Simulation summary

Formula & Space group & System & Theory & Remark & Result & measured \\
\hline
La2MnSi3 & P6/mmm & - & PBE & - & largest local spin magnetic moment μ_spin 2.990 μ_B & - \\
Mn4NiGe & P4/mcc & - & PBE & - & largest local spin magnetic moment μ_spin 2.920 μ_B & - \\
grattarolaite (Fe3PO7) & R3m & (0001) biaxial strain, ε = -2.25% & r2SCAN & not the ground state & largest local spin magnetic moment μ_spin 4.166 μ_B; elastic strain energy 6.798 meV atom⁻¹; avg. in-plane stress (+ = tension) -3.811 GPa & unstrained Fe3PO7 (rhombohedral, non-centrosymmetric, R3m): ordered moment 4.3 μB (powder, for Fe) \\
KZnVF6 & Imma & - & PBE+U & - & largest local spin magnetic moment μ_spin 1.900 μ_B & - \\
Ni3BAs & Cmcm & - & PBE & - & largest local spin magnetic moment μ_spin 0.000 μ_B & - \\
MgFe2O4 & I41/amd & -2.4% uniaxial strain along [100] & PBEsol+U & - & largest local spin magnetic moment μ_spin 4.370 μ_B & MgFe2O4 (spinel, Fd-3m): ordered moment 2.48 μB (for Fe, Fe3+ on octahedral B site, 14 mol% Mg on A sites, neutron diffraction) \\
VWN2 & R-3m & in the unit cell of ZrWN2 & PBEsol & doubtful & largest local spin magnetic moment μ_spin 1.405 μ_B & - \\
Mn2SeTe & Cm & (010) biaxial strain, ε = +1% & PBEsol & - & largest local spin magnetic moment μ_spin 4.030 μ_B; elastic strain energy 0.776 meV atom⁻¹; avg. in-plane stress (+ = tension) 0.541 GPa & - \\